With HSE06, we obtain for a two-dimensional structure of CaCdCl4 (+1.5% uniaxial strain in its plane, at right angles to a shortest lattice vector) a theoretical bandgap energy of 5.46 eV.
With mBJ, we obtain for ordered In0.75Al0.25As in Cm a theoretical bandgap energy of 1.05 eV.
Calculations on Rb4SeS4 in P-43m (+1.5% shear strain between [110] and [001]) with PBE yield a theoretical bandgap energy of 1.47 eV.
With r²SCAN+rVV10, we obtain for MgGeSn4O6 in P4mm a theoretical bandgap energy of 0.80 eV.
Calculations on rock-salt PbSe with GW (G0W0 from PBE) yield a theoretical bandgap energy of 0.60 eV. As measured, it has a band gap of 0.26 eV (NaCl type, at L).
With PBEsol, we obtain for TlVO3 in Pbcm a theoretical bandgap energy of 2.76 eV.
With PBE, we obtain for Cu3ZnO4 in Cmmm a theoretical bandgap energy of 0.00 eV.
With HSE06@PBE, we obtain for ordered Sn0.5Si0.5O2 in Cmmm a theoretical bandgap energy of 3.66 eV.
With LDA, we obtain for MgSnO2 in P4mm a theoretical bandgap energy of 1.35 eV.
Calculations on ordered MoSe1.5Te0.5 in P3m1 (-1.5% uniaxial strain along [11-20], other dimensions held) with HSE06@PBE yield a theoretical bandgap energy of 1.00 eV. In the lab, MoSe1.5Te0.5 (alloy, P63/mmc) shows an optical gap of 1.42 eV (1 layer, photoluminescence peak).
With r2SCAN, we obtain for Ba2YCu3O8 in P4/mmm (at 2 GPa) a theoretical bandgap energy of 0.00 eV.
With PBE, we obtain for Ca2MnNbO6 in P4/mmm a theoretical bandgap energy of 0.00 eV.
Calculations on HfTiSi2 in Pmc21 (+2% biaxial strain in the (001) plane) with LDA yield a theoretical bandgap energy of 0.00 eV.
With HSE06@PBE, we obtain for ordered SnS1.5Se0.5 in Pmc2_1 (-1.2% uniaxial strain along [010]) (remark: doubtful: the k-points may have missed a band edge, or a crossing of bands) a theoretical bandgap energy of 1.46 eV.
With PBEsol, we obtain for trigonal In2S3 in P-3m1 (+2% biaxial strain in the (0001) plane) a theoretical bandgap energy of 0.32 eV. Experimentally, In2S3 (γ, P-3m1) has an optical gap of 1.44 eV (300 K, Sb-doped, absorption).
With HSE06@PBE, we obtain for Al2O3 in R3m a theoretical bandgap energy of 5.76 eV. Experiment gives Al2O3 (R-3c) a band gap of 8.8 eV.